DFT results

Within r2SCAN+rVV10, PbBrCl (Pnma, no. 62) (remark: without LO-TO splitting) is found to have a highest phonon wavenumber at q = 0 (without LO–TO splitting) of 199 cm-1.

Within r²SCAN, Li₂AuGa (F4̄3m, no. 216) is found to have an intermediate principal plasma energy normalized to the largest of 1.

Sr₂As (R3̄m, no. 166) was studied in r²SCAN, where its calculated electronic band gap equals 0.00 eV.

Bi2ICl (Cm) was studied in optB86b-vdW, where its density ρ equals 6.65 g/cm3 and its energy relative to the most stable decomposition products equals 40 meV per atom.

TlSnBrF₂ (Ima2, no. 46) was studied in HSE06, where its calculated min. direct gap equals 3.74 eV.

Within HSE06, PtO₂ (Pnma, no. 62) is found to have a calculated electronic band gap of 2.48 eV. Measurements on PtO2 (P-3m1) find a band gap of 1.3 eV (film, optical).

Within r²SCAN, TiN2 (I4/mcm) is found to have a magnetic moment per atom of 0.00 μ_B/atom.

MgNi₃Si₇ (R3̄c, no. 167) was studied in PBEsol, where its E_f equals -0.32 eV atom⁻¹.

Within r²SCAN, CaMg₇B₂ (P3m1, no. 156) is found to have a magnetic moment per atom of 0.00 μ_B/atom.

Within r²SCAN, Cu₂ZnGa (P3̄m1, no. 164) is found to have a density ρ of 8.05 g/cm3, an energy relative to the most stable decomposition products of 15 meV per atom, a cohesive energy Ec of 3.12 eV atom⁻¹ and a density of states at the Fermi energy of 0.21 per eV per atom.

KAu3S2 (P-3m1) was studied in r2SCAN+rVV10, where its calculated min. direct gap equals 2.08 eV.

Within r²SCAN, MgAlB4 (P6/mmm) is found to have a flat-surface solar absorptance of 40 %, a plasmonic figure of merit −ε′/ε″ at 532 nm of 0.00, a R(532 nm) of 46 % and a luminous transmittance in daylight (10 nm film) of 49 %.

double perovskite Ba₂LuNbO₆ was studied in HSE06, where its volume equals 14.7 Å³ per atom.

Within r²SCAN, MoTcRh2 (P4/mmm) is found to have a volume of 14.2 Å³ per atom.

Within r2SCAN+rVV10, Nowotny–Juza LiMgAs is found to have a magnetic moment per atom of 0.00 μ_B/atom.

NiAs-type TiS (compare: structure) was studied in LDA, where its V0 (LDA) equals 13.92 Å³ per atom and its formation energy in the local density approximation equals -1.671 eV atom⁻¹. In experiments on it, the volume is 15.18 Å³/atom (diffraction) and the formation enthalpy is -65 kcal/mol, or -1.41 eV/atom (298 K).

Within r2SCAN+rVV10, KAlH2F2 (P4/mbm) is found to have a magnetic moment per atom of 0.00 μ_B/atom.

LiZnP (P6₃mc, no. 186) was studied in PBEsol, where its magnetic moment per atom equals 0.00 μ_B/atom.

AgTmGe₂Se₄ (Cm, no. 8) was studied in r2SCAN+rVV10, where its E_f equals -0.78 eV atom⁻¹.

β-SbBr₃ was studied in r2SCAN+rVV10, where its density ρ equals 4.52 g/cm3 and its cohesive energy Ec equals 2.47 eV atom⁻¹. As measured, SbBr3 (phase not stated) has a density of 4.35 g/cm³ (298 K) and a cohesive energy of 2.25 eV per atom (heats of formation).

Within r2SCAN+rVV10, BaSrPb (P2₁/m, no. 11) is found to have a calculated min. direct gap of 0.40 eV.

Within r2SCAN+D4, BiSbSe₃ (Pmn2₁, no. 31) is found to have a density ρ of 6.36 g/cm3 and an energy relative to the most stable decomposition products of 49 meV per atom.

Within r²SCAN, P₄S₅ (P2₁/m, no. 11) is found to have a volume of 25.0 Å³ per atom. When P4S5 (P21/m) is measured, the volume is 23.20 Å³/atom (diffraction).

La₂AsI₂ (P3̄m1, no. 164) was studied in PBEsol, where its twice the first moment of the Eliashberg function α²F(ω) equals 42 meV² and its logarithmic average phonon frequency ω_log equals 11.7 meV.

KLi₂Cu₃As₂ (R3̄m, no. 166) was studied in r2SCAN+rVV10, where its density ρ equals 4.64 g/cm3, its energy relative to the most stable decomposition products equals 59 meV per atom, its cohesive energy Ec equals 3.23 eV atom⁻¹ and its density of states at the Fermi energy equals 0.25 per eV per atom.

Within r2SCAN+D4, γ-AlO(OH) (Cmc2₁, no. 36) is found to have an E_f of -2.53 eV atom⁻¹. In experiments on it, the formation enthalpy is -996.1 kJ/mol (calorimetry).

Within r²SCAN, Li₂PbO₂ (Fdd2, no. 43) is found to have a hole effective mass in the heaviest direction of 8.381 m0 and a VB1–VB2 splitting at the VBM of 0.74 eV.

Within r²SCAN, CuCrSe₂ (R3m, no. 160) is found to have a density ρ of 5.95 g/cm3, an energy relative to the most stable decomposition products of 37 meV per atom and a cohesive energy Ec of 3.69 eV atom⁻¹.

Within r²SCAN, Y2WRuB4 (P21/m) is found to have a density ρ of 8.20 g/cm3, an energy relative to the most stable decomposition products of 57 meV per atom, a cohesive energy Ec of 6.44 eV atom⁻¹ and a density of states at the Fermi energy of 0.25 per eV per atom.

ZnICl (P4₂/nmc, no. 137) (temperature: 300, bands: hse06, carriers: holes, doping: 19) was studied in AMSET (r2SCAN's bands fitted to HSE06's, with spin-orbit coupling), where its AMSET hole drift mobility at room temperature equals 4 cm²/Vs, its AMSET hole mobility along the second-best axis at room temperature equals 6 cm²/Vs, its relative contribution of polar optical phonons to hole scattering in the pure crystal at room temperature equals 92 %, its intrinsic hole–polar-phonon scattering rate at room temperature equals 283.7 per ps, its hole mobility at p = 10¹⁹ cm⁻³ and 300 K (AMSET) equals 5 cm²/Vs and its hole conductivity σp from AMSET (10¹⁹ holes/cm³, 300 K) equals 8 S/cm.

YTiGe (P4/nmm, no. 129) was studied in r²SCAN, where its max. atomic moment equals 0.75 μ_B, its saturation magnetization equals 0.09 T, its absolute spin polarisation at the Fermi level equals 35 % and its energy by which FM order is favored over the best competing order equals 39 meV per magnetic atom.

Within r2SCAN+rVV10, Sr₂Sb (I4/mmm, no. 139) is found to have an E_f of -1.05 eV atom⁻¹.